Calculated properties

- GaAlInB₂N₅ (space group Cm), -1.6% equibiaxial strain in (001): GW (G0W0@r2SCAN) calculated band gap 3.26 eV
- LaHfNi₂ (space group Amm2): HSE06 calculated band gap 0.00 eV
- In₄SiGe₃O₁₄ (space group R3̄m): DD-RSH-CAM calculated band gap 4.43 eV
- strontium pyrotantalate (space group Cmcm): RS-DDH calculated band gap 5.17 eV; vs experiment: band gap = 4.6 eV
- W₃Si₄ (space group I4/mmm), strained +2.25% in shear between [110] and [001]: optB88-vdW calculated band gap 0.00 eV
- Hf₂SnSb₃ (space group P4̄m2), biaxially strained by +2.25% in the (100) plane, cell otherwise fixed: HSE06 calculated band gap 0.00 eV
- In₂AlGaTe₂Se₂ (space group P1): PBEsol (remark: doubtful: the gap is so narrow that the bands may be crossed or inverted) calculated band gap 0.10 eV
- In₂GaNSb₂ (space group P3m1), biaxially strained by +3% in the (112̄0) plane, cell otherwise fixed: HSEsol calculated band gap 0.00 eV
- ordered ZnSe₀.₅Te₀.₅ (space group R3m), +1% equibiaxial strain in (0001): r2SCAN0 calculated band gap 2.48 eV; vs experiment: unstrained ZnSe0.5Te0.5 (alloy, F-43m): band gap = 2.3 eV
- Mg₂Ge₂PBi₃ (space group C2), strained +2.25% in shear between [001] and [010]: M11 (remark: doubtful) calculated band gap 3.77 eV
- Cu₂VTe₄ (space group P4̄2m): rev-vdW-DF2 calculated band gap 0.00 eV
- MgCdZnTe3 (space group Cm): WC calculated band gap 0.92 eV